PBE predicts that Ge₂Si (I4₁/amd, No. 141) (+2% isotropic strain within the (001) plane) has a volume of 23.3 Å^3/atom. Experiment gives unstrained RuGa (Pm-3m) a volume of 13.64 Å³/atom (diffraction). LDA predicts that B2 RuGa (Pm-3m) (+2% biaxial strain in the (110) plane) has a volume of 13.4 Å^3/atom. Experimentally, LiGa (Fd-3m) has a volume of 14.67 Å³/atom (diffraction). r²SCAN gives LiGa (Fd-3m, No. 227) a volume of 14.7 Å^3/atom. PBEsol predicts that ScAlN₂ (P3m1, No. 156) has a volume of 12.2 Å^3/atom. In experiments on TiH2 (I4/mmm), the volume is 7.25 Å³/atom (diffraction). SevenNet-l3i5 (machine-learned potential) gives tetragonal TiH₂ a volume of 7.2 Å^3/atom. LDA predicts that Ga2SeS (R3m) has a volume of 22.1 Å^3/atom. Experiment gives AgInTe2 (I-42d) a volume of 33.02 Å³/atom (diffraction). PET-OMAD-S (machine-learned potential) predicts that AgInTe2 (I-42d) has a volume of 33.2 Å^3/atom. In experiments on unstrained ZnSe (F-43m), the volume is 22.55 Å³/atom (diffraction). r²SCAN predicts that zinc-blende ZnSe (F-43m) (-2% uniaxial strain along [111]) has a volume of 22.5 Å^3/atom. PET-OMAD-S (machine-learned potential) gives Al3PSb2 (I-4m2) a volume of 25.9 Å^3/atom. Experimentally, RuAl (Pm-3m) has a volume of 13.39 Å³/atom (diffraction). r²SCAN predicts that B2 RuAl (Pm-3m, No. 221) has a volume of 13.3 Å^3/atom. As measured, LiF (Fm-3m) has a volume of 8.17 Å³/atom (diffraction). PBE+D3(BJ) gives LiF a volume of 8.2 Å^3/atom. Experiment gives unstrained InGaO3 (P63/mmc) a volume of 11.42 Å³/atom (diffraction). PBEsol gives InGaO₃ II (+1.6% strain applied along the [0001] axis) a volume of 11.7 Å^3/atom. Measurements on ZnS (F-43m) find a volume of 20.51 Å³/atom (diffraction). WC gives zinc-blende ZnS a volume of 19.6 Å^3/atom. Experiment gives CaPb3 (Pm-3m) a volume of 29.25 Å³/atom (diffraction). PBEsol gives CaPb₃ (Pm-3m, No. 221) a volume of 28.8 Å^3/atom. As measured, unstrained Li (Fm-3m) has a volume of 21.35 Å³/atom (diffraction). LDA predicts that Li (Fm-3m, No. 225) (+2.4% isotropic strain within the (110) plane) has a volume of 19.2 Å^3/atom. In the lab, CuInTe2 (I-42d) shows a volume of 29.33 Å³/atom (diffraction). LDA predicts that CuInTe2 (I-42d) has a volume of 28.6 Å^3/atom. When LaTe (Fm-3m) is measured, the volume is 33.11 Å³/atom (diffraction). r²SCAN predicts that rock-salt LaTe (Fm-3m) has a volume of 34.2 Å^3/atom. PBEsol gives 2H-AlP a volume of 20.4 Å^3/atom. PBEsol gives Ti2TaRu3 (P4/mmm) a volume of 14.6 Å^3/atom. PBE gives HfTaTi₂N₄ (I-4m2, No. 119) a volume of 10.5 Å^3/atom. In experiments on CuInO2 (R-3m) at ambient pressure, the volume is 13.60 Å³/atom (diffraction). LDA gives delafossite CuInO₂ (under an applied pressure of 6 GPa) a volume of 12.8 Å^3/atom. MACE-MPA-0 (machine-learned potential) predicts that ScTaO₄ (I-4m2, No. 119) has a volume of 13.5 Å^3/atom. In experiments on SrZn5 (Pnma), the volume is 19.59 Å³/atom (diffraction). PBEsol gives SrZn₅ (P6/mmm, No. 191) a volume of 17.7 Å^3/atom. r²SCAN+SOC predicts that TiIn₂ (I4/mmm, No. 139) has a volume of 21.1 Å^3/atom. Experimentally, CdO (Fm-3m) at ambient pressure has a volume of 12.94 Å³/atom (diffraction). r²SCAN gives CdO (Fm-3m, No. 225) (under an applied pressure of 6 GPa) a volume of 12.7 Å^3/atom. PBEsol predicts that Ti₂NbB₆ (R-3m, No. 166) has a volume of 8.6 Å^3/atom. LDA predicts that ZnInGaSe₄ (I-4, No. 82) has a volume of 23.9 Å^3/atom. AM05 gives CsBr₂F (P4/mmm, No. 123) a volume of 33.7 Å^3/atom. PBE gives CsCl-type CoAl (+1.5% strain applied along the [110] axis) a volume of 11.6 Å^3/atom. PBEsol predicts that BAlSb₂ (R3m, No. 160) has a volume of 23.4 Å^3/atom. In experiments on ZrO2 (P21/c) at ambient pressure, the volume is 11.70 Å³/atom (diffraction). PET-OMAD-S (machine-learned potential) predicts that monoclinic ZrO₂ (P2₁/c, No. 14) (under an applied pressure of 6 GPa) has a volume of 11.1 Å^3/atom. PBEsol gives Zr₂TiB₆ (R-3m, No. 166) a volume of 9.6 Å^3/atom.